With DFT-PBEsol, we obtain for PtMnGe(11-20) (space group No. 187) (4.2 Å film) a WF of 4.70 eV. With DFT (r2SCAN), we obtain for ordered Hf0.8Zr0.2Co(1 1 0) (space group No. 123) (8.8 Å film) (remark: doubtful) a WF of 4.05 eV. With BLYP, we obtain for Zn5Ir2La5(1 0 0) (space group No. 12) (11.5 Å film) a WF of 1.54 eV. With DFT-PBEsol, we obtain for Al5ZnCo4(1 1 0) (space group No. 123) (6.0 Å film) a WF of 4.79 eV. With DFT (LDA), we obtain for the (010) surface of Ag2AsSe3 (space group Imm2) (12.0 Å film) a WF of 5.46 eV. Calculations on ZnAuGe(1 1 0) (space group No. 216) (10.7 Å film) with DFT-PBEsol yield a WF of 4.66 eV. With DFT (r2SCAN), we obtain for nickel-site iridium in a sheet of nickel disulphide (1 in 8) a WF of 5.38 eV. Experimentally, TiPt3 (Pm-3m) has a work function of 5.02 eV (single crystal, (111) face, ultraviolet photoelectron spectroscopy). With HSEsol, we obtain for the (0001) surface of D024 TiPt3 (space group P63/mmc) (15.7 Å film) a WF of 5.44 eV. With DFT-PBEsol, we obtain for the (001) surface of BaInAs (space group Pnma) (9.5 Å film) a WF of 3.56 eV. Calculations on SnZrScC(11-20) (space group No. 187) (6.7 Å film) with hybrid DFT (HSE06) yield a WF of 3.03 eV. Calculations on D022-Ni3Ti(1 0 0) (3.5 Å film) with TM yield a WF of 4.33 eV. Calculations on Cu3NiPt2(0 0 1) (space group No. 141) (5.5 Å film) with r2SCAN+rVV10 (remark: doubtful: the cells may be in different spin or electronic states, so their differences needn't come from the stated change) yield a WF of 5.23 eV. Calculations on the (11-20) surface of FeCo2Ni (space group R3m) (4.9 Å film) with hybrid DFT (HSE06) (remark: doubtful: the run may have ended in a false, metastable or unconverged electronic or spin state) yield a WF of 4.21 eV. With HSEsol, we obtain for a 2D sheet of Nb2CSe2 (space group No. 164) (1 layer) (remark: doubtful) a WF of 5.26 eV. With DFT-PBEsol, we obtain for SnIrHf(1 1 0) (space group No. 216) (11.1 Å film) a WF of 4.20 eV. With hybrid DFT (HSE06), we obtain for Al3Co(0001) (space group No. 194) (7.5 Å film) a WF of 3.45 eV. Calculations on the (100) surface of LaRuIrB2 (space group I-4m2) (3.9 Å film) with SG4 yield a WF of 4.56 eV. With DFT-PBEsol, we obtain for CoSc4Sb(0 1 0) (space group No. 15) (12.2 Å film) a WF of 3.48 eV. Calculations on Sc2YTe4(0 0 1) (space group No. 12) (19.2 Å film) with DFT (LDA) yield a WF of 4.86 eV. With hybrid DFT (HSE06), we obtain for GaZn2Au2Sc(11-20) (space group No. 164) (6.7 Å film) a WF of 4.28 eV. With hybrid DFT (HSE06), we obtain for the (001) surface of HfFeGe (space group P4/nmm) (12.4 Å film) a WF of 3.78 eV. Calculations on HgNaRb2F6(1 0 0) (space group No. 87) (9.2 Å film) with DFT-PBEsol yield a WF of 7.09 eV. With r2SCAN+D3(BJ), we obtain for SnAuSb2(1 1 0) (space group No. 122) (4.5 Å film) a WF of 4.78 eV. Calculations on TaZr2Ge2(1 0 0) (space group No. 127) (10.4 Å film) with MS-PBEl yield a WF of 3.66 eV. With hybrid DFT (HSE06), we obtain for Co2Fe(10-10) (space group No. 164) (10.2 Å film) a WF of 4.00 eV. Calculations on the (110) surface of Ti3NbFe2 (space group P4/mmm) (6.2 Å film) with DFT-PBEsol yield a WF of 4.26 eV. Calculations on AlCu2Ni(11-20) (space group No. 160) (6.5 Å film) with HISS yield a WF of 4.39 eV. Calculations on Bi substituting for Ta in a sheet of TaTe2 (1 in 12) with DFT-PBEsol yield a WF of 4.97 eV. Calculations on Mn2YSi2(1 0 0) (space group No. 139) (7.7 Å film) with vdW-DF-C09 yield a WF of 3.99 eV. With DFT-PBEsol, we obtain for a 2D sheet of GeTiTe3 a WF of 4.51 eV. Calculations on Al4Cu(10-11) (space group No. 166) (4.9 Å film) with HISS (remark: doubtful) yield a WF of 4.26 eV. With DFT (LDA), we obtain for AlAg2Y(1 1 0) (space group No. 225) (11.9 Å film) a WF of 3.41 eV.